First-principles data

rhombohedral Sn4S5Te3 [R3m, No. 160]; DFT-PBE; volume per atom 28.5 Å³ per atom
orthorhombic Sc2In2AlN5 [Imm2, No. 44]; SevenNet-0 (machine-learned potential); volume per atom 11.6 Å³ per atom
tetragonal Fe3Co2Ni [P4/mmm, No. 123]; MEAM (force field); volume per atom 11.6 Å³ per atom
rhombohedral Au3Y3Se4S2 [R3, No. 146]; DFT-PBE; volume per atom 26.7 Å³ per atom
MgZnAl4O8 [F-43m]; DFT-PBE; volume per atom 9.8 Å³ per atom
γ-lithium aluminium oxide; PET-MAD-S 1.6 (machine-learned potential); volume per atom 10.4 Å³ per atom; vs experiment: volume = 10.52 Å³/atom (diffraction)
4H-PbI2 [P63mc]; PET-MAD-S 1.6+D3(BJ) (machine-learned potential); volume per atom 42.7 Å³ per atom; vs experiment: volume = 41.84 Å³/atom (diffraction)
triclinic HfTiZr2O8 [P1, No. 1]; DFT (LDA); volume per atom 10.8 Å³ per atom
Ti3CoPd2Ge3 [Amm2]; SevenNet-l3i5 (machine-learned potential); volume per atom 15.1 Å³ per atom
Mg2AlIn [P2/m]; PET-MAD-S 1.6 (machine-learned potential); volume per atom 20.9 Å³ per atom
trigonal Ga2PAs [P3m1, No. 156]; MACE-MPA-0 (machine-learned potential); volume per atom 22.3 Å³ per atom
hexagonal Al2B2P3N [P-6m2, No. 187]; DFT (LDA); volume per atom 17.5 Å³ per atom
orthorhombic Al2GaP3 [Cmc21, No. 36]; DFT-PBE; volume per atom 20.9 Å³ per atom
hexagonal TaNbC2 [P-6m2, No. 187]; MACE-MPA-0 (machine-learned potential); volume per atom 13.1 Å³ per atom
orthorhombic Fe2PtNi [Pmmm, No. 47]; EAM (force field); volume per atom 11.8 Å³ per atom
Bi4Se3S2Te [Cm]; PBE+D3(BJ); volume per atom 28.2 Å³ per atom